compound  symmetry  system  functional  result  expt.
lanthanum indium aluminum nitride LaInAl2N4  No. 82  -  DD-r²SCANH  calculated smallest direct gap 2.512 eV  -
TaPtGa  F-43m  -  B1WC  calculated smallest direct gap 1.785 eV  -
cubic perovskite SrHfO3  -  at 10 GPa  TPSSh  calculated smallest direct gap 5.125 eV  SrHfO3 (Pnma): band gap 6.1 eV (film, spectroscopic ellipsometry)
lead cadmium tin selenide Pb2CdSnSe4  No. 160  -  HSE  calculated smallest direct gap 0.566 eV  -
GeSi5  No. 119  -2% uniaxial strain along [110]  LAK  calculated smallest direct gap 1.085 eV  -
Al5As2Bi3  No. 160  on the lattice of Al5As2Sb3  LAK  calculated smallest direct gap 0.405 eV  -
Ga2AlNP2  I-4m2  +3% uniaxial strain along [001], other dimensions held  revPBE0  calculated smallest direct gap 2.023 eV  -
silver indium tin telluride AgInSnTe4  No. 82  -  DD-r²SCANH  calculated smallest direct gap 1.381 eV  -
cesium gold carbide CsAuC2  No. 123  -  GW (G0W0@HSE06)  calculated smallest direct gap 3.867 eV  -
In3PAsSb  No. 20  -  PBE0+SOC  calculated smallest direct gap 0.973 eV  -
cubic GaN  -  -1.6% biaxial strain in the (001) plane  r²SCAN  calculated smallest direct gap 2.167 eV  unstrained GaN (zincblende, F-43m): band gap 3.23 eV (298 K)
chalcopyrite AgAlS2  -  +2.4% biaxial strain in the (110) plane  DD-RSH-CAM  calculated smallest direct gap 3.597 eV  unstrained AgAlS2 (chalcopyrite, I-42d): band gap 3.13 eV
AsNbO4  I41/a  -  Hartree-Fock  calculated smallest direct gap 10.13 eV  -
1T-HfSe2  No. 164  +2% uniaxial strain along [0001], other dimensions held  sX-LDA  calculated smallest direct gap 1.782 eV  unstrained HfSe2 (1T, P-3m1): smallest direct gap 2.02 eV (reflectivity)
MgZn4S3Se2  No. 160  +3.6% uniaxial strain along [1-100]  HSE  calculated smallest direct gap 2.461 eV; energy relative to the unstrained cell 6.917 meV/atom; uniaxial stress, positive in tension 2.864 GPa  -
LiNbO3-type ZnSnO3  No. 161  +3% uniaxial strain along [1-100]  GLLB-SC  calculated smallest direct gap 3.049 eV  unstrained ZnSnO3 (R3c): band gap 3.4 eV